First-principles data

Compound; Space group; Case; Functional; Remark; Result; measured
cubic VCoSi; F-43m; +3% (001) biaxial strain; PET-OMat-S (machine-learned potential); -; "E(ε) − E(0) 24.03 meV atom⁻¹; average in-plane stress (tensile positive) 9.554 GPa"; -
orthorhombic ordered Ge0.5Si0.5O2; C222_1; -; PBE; -; direction-averaged hole mass mh (harmonic mean) 2.647 m₀; -
rhombohedral Zn2GeHfO6; R3; -; PBEsol; -; electron effective mass 0.31 m₀; -
cubic Mg4PbSiO8; F-43m; +2% (111) biaxial strain; HSE06@PBE; -; calculated direct gap Eg,dir 3.184 eV; -
Sn5Te4; I4/mmm; -; PBE; -; near-Fermi-level density of states (DOS, window half-width ≈ 0.2 eV) 0.412 states/eV per atom; -
trigonal Mg3SeTe2; P-3m1; -; HSE06@PBE; -; calculated energy gap 1.14 eV; -
HfSeO; -; atomically thin sheet, biaxial in-plane strain ε = +0.5%; PBE; -; "E(ε) − E(0) 0.799 meV atom⁻¹; average in-plane stress (tensile positive) 0.748 N/m"; -
rhombohedral GeSb2Se2Te2; R-3m; -; SevenNet-l3i5 (machine-learned potential); -; lowest optical-branch frequency at the BZ center (negative for an imaginary mode) -60.06 cm^-1; -
orthorhombic GeH2; P2_12_12_1; -; rev-vdW-DF2; -; heat of formation 0.34 eV per atom; -
CuAu-ordered In0.5Ga0.5Sb; P-4m2; -; SevenNet-0 (machine-learned potential); without LO-TO splitting; highest optical phonon frequency at Γ 173 cm^-1; -
zinc-blende InP; F-43m; +1.5% biaxial strain in the (001) plane; CHGNet 0.3.0 (machine-learned potential); -; "E(ε) − E(0) 1.163 meV atom⁻¹; average in-plane stress (tensile positive) 0.486 GPa"; -
cubic spinel ZnGa2O4; -; [111] axis strained uniaxially by +3.6%; PBEsol; -; mean atomic volume 10.6 Å3/atom; -
orthorhombic TlGaTi2S6; Pmm2; [100] axis strained uniaxially by -1%; RPBE; -; calculated direct gap Eg,dir 0.547 eV; -
tetragonal Pb2ZrTiO6; P4/mcc; -; PBEsol; -; "crystal density 8.286 g/cm^3; average nearest-neighbor distance 2.118 Å; cell parameter a 5.639 Å; c-axis length 8.187 Å"; -
Cu; -; -; PBE+rVV10L; -; "near-Fermi-level density of states (DOS, window half-width ≈ 0.2 eV) 0.303 states/eV per atom; average band velocity magnitude at EF 10.88 10⁵ m/s; G_Hill 53.05 GPa; polycrystalline Young's modulus (Hill) 141.9 GPa; second-order elastic constant C11 182.2 GPa; second-order elastic constant C12 127.7 GPa"; shear modulus 45.5 GPa (polycrystal, 291 K, worked, oscillation method), Young's modulus 123 GPa (fcc), C11 168.3 GPa (fcc), C12 123 GPa (fcc, single crystal, 298 K)
Fe3O4; Fd-3m; -; PBEsol; -; heat of formation -1.21 eV per atom; formation enthalpy -1.659 eV/atom (298 K)
LiNiMo2O8; C2/c; -; PBE+U; -; mean atomic volume 11.2 Å3/atom; -
tetragonal Fe2PtPd9; P4/mmm; -; MACE-MPA-0 (machine-learned potential); -; heat of formation -0.08 eV per atom; -
GaN; -; +1.2% (11-20) biaxial strain; PET-MAD-S 1.6+D3(BJ) (machine-learned potential); -; mean atomic volume 11.5 Å3/atom; unstrained GaN (P63mc): volume 11.52 Å³/atom (diffraction)
tetragonal ordered CdS0.5Se0.5; P-4m2; +1.5% (001) biaxial strain; PET-OMat-S (machine-learned potential); without LO-TO splitting; highest optical phonon frequency at Γ 228 cm^-1; -
L12 Ni3Fe; Pm-3m; +2.4% (110) biaxial strain; SevenNet-l3i5 (machine-learned potential); -; "E(ε) − E(0) 14.12 meV atom⁻¹; average in-plane stress (tensile positive) 8.368 GPa"; -
monoclinic GeSi2N4; Pm; -; GFN1-xTB (tight binding); -; calculated direct gap Eg,dir 3.965 eV; -
MgNb2O6; P2/c; -; PBEsol; -; "direction-averaged hole mass mh (harmonic mean) 3.136 m₀; total-energy difference E − E(ordered Pbcn) 88.08 meV atom⁻¹"; -
Li5AgCl6; P-3m1; -; PET-MAD-S 1.6 (machine-learned potential); -; lowest optical-branch frequency at the BZ center (negative for an imaginary mode) 44.19 cm^-1; -